At the r2SCAN level, PbSiGe2 (P-4m2) (remark: doubtful: it includes the strain energy of another functional's geometry) shows a formation energy of 0.22 eV per atom.
According to LDA, naquite (FeSi) (P = 6 GPa) (remark: without LO-TO splitting) has a highest zone-center phonon of 506 cm⁻¹. In experiments on FeSi (cubic, P213) at ambient pressure, the highest zone-centre phonon is 466 cm⁻¹ (single crystal, 20 K, infrared reflectivity with Kramers-Kronig analysis).
At the PBE level, NbVCSn (P3m1) (P = 12 GPa) shows a density of states within about 0.2 eV of the Fermi level of 0.731 states/eV per atom, a spin polarisation near the Fermi level of -5.66 % and a largest spin moment on one atom of 0.535 μB.
At the HSE06 level, TiSrO3 (R3m) shows a theoretical smallest direct gap of 4.128 eV. Measurements on TiSrO3 (cubic perovskite, Pm-3m) find a smallest direct gap of 3.75 eV (Γ-Γ).